When PbFCl-type CaBrF is calculated with r2SCAN+rVV10, the volume per atom is 19.8 Å3/atom.
When RbTiF5 in Pmmn, No. 59 is calculated with r2SCAN, the volume per atom is 15.2 Å3/atom.
When Y2Pd2Pb in P4/mbm is calculated with PBE, the volume per atom is 22.9 Å3/atom. Experimentally, Y2Pd2Pb (P4/mbm) has a volume of 21.95 Å³/atom (diffraction).
We ran r2SCAN on HoBeSiH in P4/nmm, No. 129 and found that its volume per atom is 13.0 Å3/atom.
We ran r2SCAN on Zr(HPO3)2 in P-3m1 and found that its volume per atom is 13.1 Å3/atom. In experiments on it, the volume is 12.89 Å³/atom (diffraction).
When Na2Zn2AsP in P-6m2 is calculated with r2SCAN, the volume per atom is 20.8 Å3/atom.
We ran HSE06 on YAgSe2 in R-3m and found that its volume per atom is 24.2 Å3/atom.
When Na3AgSn2O6 in C2/m, No. 12 is calculated with r2SCAN, the volume per atom is 12.4 Å3/atom.
We ran r2SCAN+rVV10 on CsLiHgS2 in I-4m2 and found that its volume per atom is 25.3 Å3/atom.
We ran r2SCAN on YIrC in P42/mmc, No. 131 and found that its volume per atom is 16.6 Å3/atom.
When BaMgBi2 in P21/m, No. 11 is calculated with r2SCAN+rVV10, the volume per atom is 34.2 Å3/atom.
We ran r2SCAN on BaPb2F6 in I4/mmm, No. 139 and found that its volume per atom is 18.1 Å3/atom.